DFT results

Calculations on C18H22As2O4 in P-1 with MS2 yield a computed energy gap of 2.95 eV.
With DFT-HSE06, we obtain for Ni3In in P63/mmc a computed energy gap of 0.00 eV. Measurements on it find a band gap of 0 eV (a metal, no gap).
Calculations on TaMoN in P4/nmm (-1% uniaxial strain along [001]) with DFT-PBEsol yield a computed energy gap of 0.00 eV.
With DD-RSH-CAM, we obtain for C4H4N8 in P21/c (at 0.5 GPa) a computed energy gap of 5.05 eV.
With DFT-HSE06, we obtain for Co6Li2CdSi3 in Cmmm (on the lattice of Co6Zn2CdSi3) a computed energy gap of 0.00 eV.
With DFT-PBEsol, we obtain for alpha-MnMoO4-type CrVO4 a computed energy gap of 0.48 eV. When CrVO4 (phase II) is measured, the band gap is 2.6 eV.
With HISS, we obtain for C10H8N6 in P21 (at 1.5 GPa) a computed energy gap of 5.19 eV.
With DFT-HSE06, we obtain for MnPt2Sb in I4/mmm a computed energy gap of 0.00 eV.
With LDA (VWN), we obtain for Ba3FeSn2O9 in P-3m1 a computed energy gap of 0.00 eV.
Calculations on Sc2SSeTe in Pm with N12-SX yield a computed energy gap of 0.94 eV.
With evGW0@r2SCAN, we obtain for BaSe in P63/mmc a computed energy gap of 3.05 eV. Measurements on BaSe (NaCl structure, Fm-3m) find a band gap of 3.42 eV (2 K, indirect, X-Gamma).
With DFT-HSE06, we obtain for Mg2Sc6O in Fm-3m (-4.5% biaxial strain in the (110) plane) a computed energy gap of 0.00 eV.
Calculations on CaZrSiGeO7 in P1 with vdW-DF-C09 yield a computed energy gap of 4.58 eV.
Calculations on TiCo2P2 in I4/mmm (on the lattice of ZrCo2P2) with optPBE-vdW yield a computed energy gap of 0.00 eV.
Calculations on TiZnSn in P63/mmc with PBEsol+SOC yield a computed energy gap of 0.00 eV.
With r2SCAN+SOC, we obtain for MoOs3 in Pmmn (-0.75% biaxial strain in the (100) plane) a computed energy gap of 0.00 eV.